Simulation summary

Calculations on spinel ZnGa2O4 (space group Fd-3m) with BEEF-vdW yield a ΔHf of -1.81 eV/atom.
With r2SCAN, we obtain for TlInSeBr₆ (space group I4̄) (remark: doubtful: the cell and its end members may not have kept one structure) an E_mix (ref. Tl₂SeBr₆ and In₂SeBr₆, both I4/m) of 0.031 meV/atom.
With MACE-MPA-0+D3(BJ) (machine-learned potential), we obtain for As₄SOSe₄ (space group Cm) (remark: doubtful: the cell and its end members may not have kept one structure) an E_mix (ref. As₂SSe₂ and As₂OSe₂, both C2/m) of 19.75 meV/atom.
With LAK, we obtain for HfTi2FeOs2Al6 (space group Imm2) (remark: doubtful: it includes the strain energy of another functional's geometry) an E_mix (ref. HfTi₂Os₃Al₆ and HfTi₂Fe₃Al₆, both Imm2) of -7.309 meV/atom.
Calculations on LaGa₂Ge₂ (space group P3̄m1) with MACE-MPA-0 (machine-learned potential) yield a lowest zone-centre optic mode frequency (negative when imaginary) of 57.38 cm^-1.
With r2SCAN, we obtain for fergusonite LuNbO₄ an a of 7.012 Å, a b-axis lattice constant of 10.83 Å, a cell parameter along the c axis of 5.053 Å, a volumetric mass density of 7.746 g/cm³, an avg. NN distance rNN of 1.945 Å and a β angle of the conventional unit cell of 132.2 deg. Experiment gives it a = 6.981, b = 10.827, c = 5.041 Å (single crystal, single-crystal X-ray diffraction, on the paper's own axes).
Calculations on K₂PbGeBr₆ (space group R3) with r2SCAN yield a ΔHf of -1.39 eV/atom.
Calculations on Mg4CdZnO6 (space group P-3m1) with SevenNet-0+D3(BJ) (machine-learned potential) yield a bulk elastic modulus of 152 GPa.